Ga₃CdZn₂Sc₃O₁₂ [Cm, monoclinic], [010] axis strained by -3%, remaining dimensions unchanged
functional: PBE
calculated energy gap: 2.3 eV

PtCo₂VSi₂ [P2₁/m, monoclinic]
functional: SCAN
calculated energy gap: 0.0 eV

PbPtSTe [R3m, rhombohedral]
functional: HSE06
calculated energy gap: 0.0 eV

FeCuCa₂O₄ [P4/mmm, tetragonal]
functional: PBEsol
calculated energy gap: 0.0 eV

Nb₂HfN₃ [P2/m, monoclinic], 10 GPa
functional: PBE
calculated energy gap: 0.0 eV

cubic barium titanate [Pm-3m, cubic], +1.5% uniaxial strain parallel to [110]
functional: GW (G0W0 from PBE)
calculated energy gap: 3.0 eV
measured: unstrained BaTiO3 (Pm-3m): band gap = 3.41 eV (thermal gap from high-temperature equilibrium conductivity (above 600 C), conductivity minimum vs PO2)

matlockite (PbFCl) [P4/nmm], at 6 GPa
functional: PBE0@PBE
calculated energy gap: 5.1 eV
measured: PbFCl (P4/nmm) at ambient pressure: band gap = 5.2 eV (single crystal, reflection spectroscopy)

Li₂ClBr [Amm2, orthorhombic]
functional: PBEsol
calculated energy gap: 4.2 eV